Computed values

crystal & symmetry & system & expt. & method & remark & result \\
\hline
β-Si3N4 & P63/m & Ge substituting for N (site 2 of 2), 1 in 16 & - & PBE & doubtful & substitution energy 7.30 eV \\
zinc-blende AlP & F-43m & Si substituting for P, 1 in 16 & undoped AlP (zinc blende, F-43m): band gap = 2.43 eV (298 K) & PBE+D3(BJ) & - & computed widest gap near the Fermi level 1.317 eV; computed gap between filled and empty levels 0.000 eV \\
Ge$_{5}$S$_{2}$Te$_{3}$ & Cm, no. 8 & neutral tellurium vacancy defect (site 1 of 3), 30 atoms per supercell, pure elements as reference & - & PET-OMat-S (machine-learned potential) & - & formation energy 1.97 eV \\
Mn$_{3}$Ir & - & (0001) thin film, approximately 8 Å thick, with Al on the outermost Mn sites & - & PW91 & - & work function 4.82 eV \\
Ru$_{2}$Sb$_{2}$TeS & P2$_{1}$, no. 4 & - & - & PBE & - & lattice constant a 6.481 Å; lattice constant b 6.416 Å; lattice constant c 6.523 Å; density 8.060 g/cm³; mean distance to the nearest neighbour 2.510 Å; β of the conventional cell 113.1 ° \\
Zr$_{2}$As$_{3}$P & Pm, no. 6 & - & - & PBE & - & density of states within about 0.4 eV of the Fermi level 0.185 states/eV per atom \\
Zn$_{2}$Cd$_{2}$S$_{3}$Se & Cm, no. 8 & - & - & PET-OMAD-S (machine-learned potential) & - & formation energy -0.67 eV per atom \\
C15 TaCo2 & Fd-3m & Zn substituting for Co, 1 in 16 & - & PBE & - & substitution energy 0.37 eV \\
PbCdSnTe$_{3}$ & Cm, no. 8 & - & - & PBEsol & - & volume 30.5 Å³ per atom \\
CsRbO$_{2}$ & Imm2, no. 44 & - & - & HSE03 & doubtful: it includes the strain energy of another functional's geometry & energy of mixing from CsO and RbO in the Immm structure 6.924 meV/atom \\
Ta$_{2}$CuAl(110) & Pmmm, no. 47 & 9.3 Å thin film & - & PET-MAD-S 1.6 (machine-learned potential) & - & surface energy 2.25 J/m² \\
PbSnCl$_{4}$ & Pmn2$_{1}$, no. 31 & - & - & HSEsol & - & computed band gap 4.00 eV \\
wurtzite ZnS & P63mc & (11-20) surface, 11.3 Å film & - & LDA & doubtful: it includes the strain energy of another functional's geometry & surface energy 0.60 J/m² \\
GeS$_{2}$ & P4$_{2}$/nmc, no. 137 & ultrathin sheet, 2L & - & r2SCAN & - & ionization energy 5.90 eV \\
MgTaNbO$_{6}$ & P-42$_{1}$m, no. 113 & neutral magnesium vacancy defect, supercell size: 36 atoms & - & PBEsol & doubtful: the moment doesn't fit the electron count, so bands are partly filled on this k-mesh & net spin moment of the cell 0.513 μB; largest spin moment on one atom 0.031 μB \\
BP & P-6m2, no. 187 & ultrathin sheet, 2L & - & rev-vdW-DF2 & doubtful & electron affinity 4.56 eV \\
Sr$_{2}$MnO$_{4}$(001) & I4/mmm, no. 139 & 6.3 Å thin film & - & AM05 & not the ground state & magnetic moment 0.43 μB per atom \\
WSSe & P-6m2, no. 187 & neutral selenium vacancy defect, 24 atoms per supercell, pure elements as reference & - & LDA & doubtful: it includes the strain energy of another functional's geometry & formation energy 2.95 eV \\
ZrS$_{2}$(100) & Pca2$_{1}$, no. 29 & 12.8 Å thin film & ZrS2 (P-3m1): ionisation energy = 6.9 eV (single crystal, (001) face, photoemission threshold) & HSE06 & - & ionization energy 4.72 eV \\
gamma-brass Ir$_{2}$Zn$_{11}$ & - & neutral iridium vacancy defect, 26-site supercell, μ_Ir at the Ir-rich limit & - & PET-OMat-S (machine-learned potential) & - & formation energy 1.73 eV \\
YSc$_{4}$N$_{5}$(100) & C2/m, no. 12 & 18.6 Å thin film & - & PBE & doubtful: it includes the strain energy of another functional's geometry & surface energy 2.91 J/m² \\
CuAl$_{3}$ & C2/m, no. 12 & gallium substitutional on aluminum (next to 8 Al and 4 Cu), doped with 2.08% gallium & - & PBE & - & density of states within about 0.4 eV of the Fermi level 0.322 states/eV per atom \\
In$_{3}$GaP$_{2}$As$_{2}$ & P1, no. 1 & lead substitutional on indium (site 2 of 3), 1 of 12 replaced & - & LDA & doubtful: it includes the strain energy of another functional's geometry & substitution energy 1.19 eV \\
AlInGa2P3As & Pm & - & - & PET-OMat-S (machine-learned potential) & - & shear modulus (Hill average) 38.98 GPa; Young's modulus (Hill average) 98.15 GPa; energy of mixing from In2Ga2P3As and Al2Ga2P3As in the Amm2 structure 11.85 meV/atom; Poisson's ratio (Hill average) 0.259; Vickers hardness (empirical estimate) 5.886 GPa; longitudinal speed of sound in a polycrystal 5.426 km/s \\